ZrCuSiAs-type AsLaOZn (P4/nmm)
functional: DFT-HSE06
theoretical band gap: 1.35 eV
observed: band gap 1.5 eV (tetragonal ZrCuSiAs-type, quoted from earlier work)

NaMgSb (P4/nmm)
functional: GW (G0W0 from r2SCAN)
theoretical band gap: 2.05 eV

CaMnP₂Zn (P2/m)
functional: DFT-HSE06
theoretical band gap: 1.56 eV

TaNbS6 (Pm)
functional: DFT-r2SCAN
theoretical band gap: 0.00 eV

NaBaPtH5 (Imm2)
functional: GW (G0W0 from r2SCAN)
theoretical band gap: 2.45 eV

NH4Cl3 (P-42m)
functional: optB86b-vdW
theoretical band gap: 1.76 eV

AlF₆In₂Na (Fm-3m)
functional: DFT-HSE06
theoretical band gap: 4.08 eV

BiIrTi (F-43m)
functional: DFT-HSE06
theoretical band gap: 1.39 eV